Calculated properties

Mg4Pt3AuAl2 (C2, monoclinic) | PET-OMat-S (machine-learned potential) | shear modulus (VRH average): 34.62 GPa | modulus of elasticity (Hill average): 92.38 GPa | ω_max(Γ) of the simulation cell: 398.3 1/cm | Poisson's ratio from the Hill-averaged bulk and shear moduli: 0.334 | aggregate compressional wave velocity VP: 4.024 km s⁻¹ | vt (polycrystal): 2.008 km s⁻¹
Ca2GaGe (Amm2, orthorhombic) | PET-MAD-S 1.6 (machine-learned potential) | shear modulus (VRH average): 34.59 GPa | modulus of elasticity (Hill average): 82.32 GPa | Poisson's ratio from the Hill-averaged bulk and shear moduli: 0.190 | aggregate compressional wave velocity VP: 4.988 km s⁻¹ | vt (polycrystal): 3.086 km s⁻¹ | ΘD (elastic): 344.6 K
akimotoite (MgSiO3) (R-3) | PBEsol | shear modulus (VRH average): 125.8 GPa | modulus of elasticity (Hill average): 312.5 GPa | elastic modulus C11: 438.4 GPa | elastic modulus C12: 147.2 GPa | elastic modulus C13: 80.22 GPa | elastic modulus C33: 352.2 GPa [observed: shear modulus 131 GPa (single crystal, Brillouin spectroscopy), C11 472 GPa (ilmenite, single crystal), C12 168 GPa (ilmenite structure, 298 K), C13 70 GPa (ilmenite, single crystal), C33 382 GPa (ilmenite structure, 298 K); MgSiO3 (phase not stated): Young's modulus 90 GPa (ceramic)]
La3AsS2 (Immm) | SevenNet-0 (machine-learned potential) | shear modulus (VRH average): 27.95 GPa | modulus of elasticity (Hill average): 74.73 GPa | Poisson's ratio from the Hill-averaged bulk and shear moduli: 0.337 | aggregate compressional wave velocity VP: 4.437 km s⁻¹ | vt (polycrystal): 2.201 km s⁻¹ | ΘD (elastic): 246.2 K